Computed values

At the PBE level, Pb replacing Ga (Pb_Ga) in A15 Nb3Ga (1 in every 8 substituted) shows a DOS within ~0.4 eV of EF of 1.246 states/eV per atom. At the HSE06@PBE level, B1 magnesium oxide(001) surface (4.3 Å thick layer) shows a calculated band gap of 4.83 eV. In experiments on bulk MgO (rock salt, Fm-3m), the band gap is 7.83 eV. At the PET-OMat-S (machine-learned potential) level, the (11-20) surface of alpha-Ta2C [P-3m1] (6.2 Å film) shows an E_surf of 3.31 J/m^2. According to PBEsol, NaLi2Sc3N3Cl3(010) surface [No. 8] (15.0 Å thick layer) has a conduction band minimum below the vacuum level of 2.10 eV. According to PBEsol, a neutral vanadium vacancy defect (Va_V) in K2MnV2O7 [No. 113] (24-atom simulation cell) has a net spin magnetisation per cell of 9 μB and a maximum local spin moment of 3.840 μB. According to PET-OMAD-S (machine-learned potential), Ag replacing Ru (Ag_Ru) in LaRu2Si2 [No. 139] (1 in every 10 substituted) has a substitutional energy of 1.16 eV. At the rev-vdW-DF2 level, PtSn4-type IrSn4 (remark: doubtful) shows a DOS within ~0.2 eV of EF of 0.444 states/eV per atom. At the PET-OMAD-S (machine-learned potential) level, a neutral Cl vacancy defect (Vac_Cl) (next to 2 Ca and 2 Sn) in Ca2SnPCl3 [No. 123] (28-atom cell, μi = μi(pure element)) shows a defect formation energy of 3.07 eV. According to LDA, ZrPtSi(110) surface [No. 216] (4.3 Å thick layer) (remark: doubtful: it includes the strain energy of another functional's geometry) has an E_surf of 2.29 J/m^2. At the SevenNet-l3i5+D3(BJ) (machine-learned potential) level, HfZrGe2O8 [No. 119] shows a bulk elastic modulus of 205 GPa. According to PBEsol, D019 Mg3Sn(0001) surface (12.9 Å thick layer) has a work function φ of 3.64 eV. At the RPBE level, ordered Al0.25In0.75N [No. 156] shows a volume per atom of 14.9 Å^3/atom. At the HSE06@PBE level, C substituting for N in willemite-II Si3N4 [I-43d] (1 in 16) shows a calculated largest energy gap near the Fermi level of 2.400 eV, a calculated gap between the highest occupied and lowest unoccupied levels of 2.256 eV, a net spin magnetisation per cell of 1 μB and a maximum local spin moment of 0.221 μB. Experimentally, undoped Si3N4 (amorphous) has a band gap of 5.0 eV (approximate value). According to r2SCAN+rVV10, Al replacing Ge (Al_Ge) in germanium diselenide [No. 164] (1 in every 9 substituted) (remark: doubtful) has a DOS within ~0.4 eV of EF of 0.295 states/eV per atom. At the PBEsol level, ordered Mg0.5Zn0.5O(010) surface [No. 26] (5.6 Å thick layer) shows a conduction band minimum below the vacuum level of 3.36 eV. At the PBE level, a neutral O interstitial in HfGeO4 [I41/a] (24-atom cell, from the pure elements) shows a defect formation energy of 2.38 eV. At the HSE06@PBE level, a 2D form of ordered InTe0.5Se0.5 [No. 8] (2-layer slab) shows a calculated smallest direct gap of 1.531 eV. At the HSE06@PBE level, a neutral Se vacancy in Pb2CdS2Se [P-3m1] (24-atom cell) shows a calculated largest energy gap near the Fermi level of 0.644 eV and a calculated gap between the highest occupied and lowest unoccupied levels of 0.644 eV. According to PBE, the (010) surface of AlIn5As6 [Cm] (19.2 Å film) has a calculated band gap of 0.63 eV. At the PBE level, a neutral Cu vacancy in CuSn3O4 [Pmm2] (32-atom cell) shows a DOS within ~0.4 eV of EF of 0.258 states/eV per atom. At the PBE level, alpha-manganese telluride(10-10) surface (3.7 Å thick layer) (remark: not the ground state) shows a DOS within ~0.2 eV of EF of 0.719 states/eV per atom, a spin polarisation near the Fermi level of 23.40 % and a maximum local spin moment of 3.880 μB. At the HSE06 level, a 2D form of rhombohedral chromium(III) chloride [No. 148] (number of layers: 1) shows a VBM depth below vacuum of 8.50 eV. At the PBEsol level, B3N2P [P3m1] shows a lattice parameter along the a axis of 2.763 Å, a c of 6.936 Å, a theoretical density of 3.310 g/cm^3, an average nearest-neighbor distance of 1.620 Å and a min. internuclear distance of 1.558 Å. At the PBE level, vanadium replacing Ti (site 2 of 2) in ordered Hf0.25Ti0.75Si2 [No. 21] (1 in every 6 substituted) (remark: doubtful: it includes the strain energy of another functional's geometry) shows a substitutional energy of 0.37 eV. According to RPBE, the (001) surface of SrZrO3 [Pnma] (11.7 Å film) has a conduction band minimum below the vacuum level of 1.58 eV. At the PBEsol level, TiMnSi2(100) surface [No. 31] (5.6 Å thick layer) shows a DOS within ~0.2 eV of EF of 0.769 states/eV per atom, a spin polarisation near the Fermi level of -27.64 % and a maximum local spin moment of 1.779 μB. According to PBEsol, orthorhombic magnesium silicon nitride [No. 33] has a volume per atom of 10.7 Å^3/atom. According to rev-vdW-DF2, SrCaBrCl3 [No. 160] (remark: doubtful: the cell and its end members may not have kept one structure) has a formation energy referenced to the R-3m phases of SrCaCl4 and SrCaBr4 of 14.88 meV/atom. At the LDA level, LuGaAl2O6 [No. 146] shows a volume per atom of 9.7 Å^3/atom. According to r2SCAN, K replacing Sr (K_Sr) in SrCd [No. 221] (1 in every 16 substituted) has a DOS within ~0.4 eV of EF of 0.721 states/eV per atom. According to MACE-MPA-0 (machine-learned potential), gold(311) surface [No. 225] (12.5 Å thick layer) has an E_surf of 0.86 J/m^2. When Au (Fm-3m) is measured, the mean surface energy is 1.35 J/m² (solid-vapor interface). According to vdW-DF-cx, Ni3Al4 [No. 12] has a volume per atom of 14.2 Å^3/atom.